Simulation summary

[DFT (PBEsol)] TiIrSi in No. 62: heat of formation = -1.05 eV/atom
[DFT (PBEsol)] Nb2CN in R-3m: heat of formation = -0.96 eV/atom
[DFT (PBE)] RbK3Hg2O4 in No. 38 (remark: doubtful: it includes the strain energy of another functional's geometry): heat of formation = -1.04 eV/atom
[DFT (PBE)] CuPt-ordered In0.5Ga0.5As in No. 160: heat of formation = -0.28 eV/atom
[r²SCAN+D3(BJ)] ordered Sb2S1.5Se1.5 in No. 31, atomically thin sheet, number of layers: 1: heat of formation = -0.22 eV/atom
[PET-OMat-S (machine-learned potential)] WMo3SeTe7 in No. 6 (remark: doubtful: it includes the strain energy of another functional's geometry): heat of formation = -0.22 eV/atom
[r²SCAN+D4] skippenite (Bi2Se2Te) in R-3m, sheet, 1 layer (remark: doubtful: it includes the strain energy of another functional's geometry): heat of formation = -0.31 eV/atom
[r2SCAN meta-GGA] TaGe2 (tantalum digermanide) in No. 180: heat of formation = -0.19 eV/atom
[SevenNet-0+D3(BJ) (machine-learned potential)] HgSO4 (mercuric sulfate) in No. 31: heat of formation = -1.13 eV/atom; vs observed: formation enthalpy -707.4 kJ/mol (powder, standard thermochemical table)
[PET-OMat-S (machine-learned potential)] BeGeAs2 in R3m: heat of formation = -0.13 eV/atom
[r2SCAN meta-GGA] Ge3SnSi2N8 in R-3m: heat of formation = -0.24 eV/atom
[MACE-MPA-0 (machine-learned potential)] Co4Cu7Si in No. 215: heat of formation = 0.52 eV/atom
[LAK] Zr2NbC3 in No. 71 (remark: doubtful: it includes the strain energy of another functional's geometry): heat of formation = -0.84 eV/atom
[DFT (PBE)] PbC2O4 in P-1, sheet, 1 layer (remark: doubtful: it includes the strain energy of another functional's geometry): heat of formation = -1.23 eV/atom
[PBE+D3] ordered Ga2S1.5Te1.5 in No. 8 (remark: doubtful: it includes the strain energy of another functional's geometry): heat of formation = -0.36 eV/atom
[rev-vdW-DF2] Te7Se5 in No. 1 (remark: doubtful: it includes the strain energy of another functional's geometry): heat of formation = 0.01 eV/atom
[r2SCAN meta-GGA] ZrSSe in No. 8 (remark: doubtful: it includes the strain energy of another functional's geometry): heat of formation = -1.69 eV/atom
[MACE-MPA-0+D3(BJ) (machine-learned potential)] SnZnSe2 in No. 160, atomically thin sheet, number of layers: 1: heat of formation = -0.33 eV/atom
[DFT (PBE)] tetragonal perovskite strontium zirconium oxide: heat of formation = -3.31 eV/atom; vs observed: SrZrO3 (Pnma): formation enthalpy -422.6 kcal/mol (298 K)
[revPBE] ordered Cs0.75Rb0.25O in No. 5 (remark: doubtful: it includes the strain energy of another functional's geometry): heat of formation = -0.84 eV/atom
[DFT (PBE)] YAgTe2 in No. 113 (remark: doubtful: it includes the strain energy of another functional's geometry): heat of formation = -0.91 eV/atom
[PET-OMat-S (machine-learned potential)] PdSb2 in Pa-3: heat of formation = -0.33 eV/atom
[DFT-LDA] Cs2TlInF6 in No. 225: heat of formation = -2.68 eV/atom
[DFT (PBEsol)] Cs4NaLiGa2Cl12 in No. 160: heat of formation = -1.73 eV/atom